Compound & Space group & System & Method & Result & expt. \\
\hline
Ge2 Li1 N3 & Cmc21 & CB electrons & r2SCAN+SOC & peak τ-scaled power factor σS²/τ at 300 K 2.3 ×10¹⁰ W/(m K² s); peak τ-scaled power factor σS²/τ at 600 K 6.3 ×10¹⁰ W/(m K² s); peak τ-scaled power factor σS²/τ at 900 K 11 ×10¹⁰ W/(m K² s) & - \\
Au1 Mg1 Rb1 Se2 & Cmme & - & r2SCAN+rVV10 & averaged Rb self-IFC 20 N/m; averaged Mg self-IFC 90 N/m; averaged Au self-IFC 105 N/m; averaged Se self-IFC 111 N/m & - \\
weberite-type Y3TaO7 & C2221 & valence-band holes & r2SCAN+SOC & largest ratio of power factor to scattering time at 300 K with a thermopower of at least 100 μV/K in magnitude 6.6 ×10¹⁰ W/(m K² s) & - \\
Cs2SiP2 & Ibam & - & r2SCAN+rVV10 & atomic volume 32.4 Å^3/atom & volume 32.66 Å³/atom (diffraction) \\